## Al2GaTiSb4 (space group No. 115)
PBE results
remark: without LO-TO splitting
highest-frequency Γ mode without LO–TO splitting: 309 cm^-1

## δ-NbN, at 8 GPa
PET-OMAD-S (machine-learned potential) results
remark: without LO-TO splitting
highest-frequency Γ mode without LO–TO splitting: 455 cm^-1

## Na2HCl (space group No. 166)
PBEsol results
remark: without LO-TO splitting
highest-frequency Γ mode without LO–TO splitting: 656 cm^-1

## 1T-SnSe2
optB88-vdW results
remark: without LO-TO splitting
highest-frequency Γ mode without LO–TO splitting: 226 cm^-1

## ReSnS4 (space group No. 74)
MACE-MPA-0 (machine-learned potential) results
remark: without LO-TO splitting
highest-frequency Γ mode without LO–TO splitting: 314 cm^-1

## Ga2InP3 (space group No. 156), -1.2% (11-20) biaxial strain
PBE results
remark: without LO-TO splitting
highest-frequency Γ mode without LO–TO splitting: 366 cm^-1

## hexagonal La2O2S, +1.5% (0001) biaxial strain
PBE results
remark: without LO-TO splitting
highest-frequency Γ mode without LO–TO splitting: 402 cm^-1

## rutile GeO2 (space group P42/mnm)
PBE results
remark: without LO-TO splitting
highest-frequency Γ mode without LO–TO splitting: 786 cm^-1
experiment: highest zone-centre phonon 870 cm⁻¹ (rutile, B2g Raman)

## AgCu2Al2 (space group R3m)
EAM (force field) results
remark: without LO-TO splitting
highest-frequency Γ mode without LO–TO splitting: 275 cm^-1

## hexagonal Ge2Sb2Te5 (space group P-3m1), -1.6% biaxial strain in the (0001) plane
LDA results
remark: without LO-TO splitting
highest-frequency Γ mode without LO–TO splitting: 177 cm^-1
experiment: unstrained Ge2Sb2Te5 (alloy, P-3m1): highest zone-centre phonon 173.4 cm⁻¹ (Raman scattering at 633 nm)

## HfO2 (space group P42/nmc), -2% biaxial strain in the (110) plane
PBEsol results
remark: without LO-TO splitting
highest-frequency Γ mode without LO–TO splitting: 699 cm^-1
experiment: unstrained HfO2 (P21/c): highest zone-centre phonon 773 cm⁻¹ (Raman scattering)

## β-GaN, under uniaxial strain of +1.5% in the [111] direction, other dimensions fixed
Stillinger-Weber (force field) results
remark: without LO-TO splitting
highest-frequency Γ mode without LO–TO splitting: 856 cm^-1
experiment: unstrained GaN (F-43m): highest zone-centre phonon 552 cm⁻¹

## ThAu2Al2 (space group P4/nmm), -1.5% biaxial strain in the (110) plane
PET-OMat-S (machine-learned potential) results
remark: without LO-TO splitting
highest-frequency Γ mode without LO–TO splitting: 347 cm^-1

## NiPt2CoSi4 (space group No. 6)
PET-OMat-S (machine-learned potential) results
remark: without LO-TO splitting
highest-frequency Γ mode without LO–TO splitting: 404 cm^-1

## Ga5CoY (space group No. 123), at 1.5 GPa
r²SCAN results
remark: without LO-TO splitting
highest-frequency Γ mode without LO–TO splitting: 266 cm^-1

## Al5P4As (space group Imm2)
GFN1-xTB (tight binding) results
remark: without LO-TO splitting
highest-frequency Γ mode without LO–TO splitting: 410 cm^-1

## D03 GaFe3
PBEsol results
remark: without LO-TO splitting
highest-frequency Γ mode without LO–TO splitting: 286 cm^-1

## WTe2, 2D sheet
r²SCAN results
remark: without LO-TO splitting
highest-frequency Γ mode without LO–TO splitting: 246 cm^-1

## ordered HgSe0.2Te0.8 (space group No. 160)
Stillinger-Weber (force field) results
remark: without LO-TO splitting
highest-frequency Γ mode without LO–TO splitting: 202 cm^-1

## AlLa3O6 (space group No. 156)
SevenNet-0 (machine-learned potential) results
remark: without LO-TO splitting
highest-frequency Γ mode without LO–TO splitting: 690 cm^-1

## GeBiSbSe4 (space group No. 119)
LDA results
remark: without LO-TO splitting
highest-frequency Γ mode without LO–TO splitting: 136 cm^-1

## Sn3N4 (space group No. 220)
PBEsol results
remark: without LO-TO splitting
highest-frequency Γ mode without LO–TO splitting: 699 cm^-1

## Ba2ZrSnO6 (space group Fm-3m)
PBEsol results
remark: without LO-TO splitting
highest-frequency Γ mode without LO–TO splitting: 771 cm^-1

## SnSiO3 (space group No. 38)
LDA results
remark: without LO-TO splitting
highest-frequency Γ mode without LO–TO splitting: 726 cm^-1

## ordered CaZr0.5Ti0.5O3 (space group No. 25)
MACE-MPA-0+D3(BJ) (machine-learned potential) results
remark: without LO-TO splitting
highest-frequency Γ mode without LO–TO splitting: 769 cm^-1

## hexagonal CdS, under +6.75% shear between [11-20] and [0001]
MACE-MPA-0+D3(BJ) (machine-learned potential) results
remark: without LO-TO splitting
highest-frequency Γ mode without LO–TO splitting: 290 cm^-1
experiment: CdS (F-43m): highest zone-centre phonon 246 cm⁻¹ (film, 4.1 nm, 100 K, in situ resonant Raman)

## Zr3Ge2SiN8 (space group No. 6)
PET-OMat-S (machine-learned potential) results
remark: without LO-TO splitting
highest-frequency Γ mode without LO–TO splitting: 905 cm^-1

## ordered AlSe0.5S0.5, 2D sheet
CHGNet 0.3.0 (machine-learned potential) results
remark: without LO-TO splitting
highest-frequency Γ mode without LO–TO splitting: 404 cm^-1

## Ni4NdCsAs4 (space group No. 12)
MACE-MPA-0 (machine-learned potential) results
remark: without LO-TO splitting
highest-frequency Γ mode without LO–TO splitting: 234 cm^-1

## Cd2SeTe (space group P3m1)
Stillinger-Weber (force field) results
remark: without LO-TO splitting
highest-frequency Γ mode without LO–TO splitting: 241 cm^-1

## MoSi2-type AlAu2, at 16 GPa
PBEsol results
remark: without LO-TO splitting
highest-frequency Γ mode without LO–TO splitting: 256 cm^-1

## ordered SnS0.5Te0.5 (space group No. 123), at 0.5 GPa
r²SCAN results
remark: without LO-TO splitting
highest-frequency Γ mode without LO–TO splitting: 101 cm^-1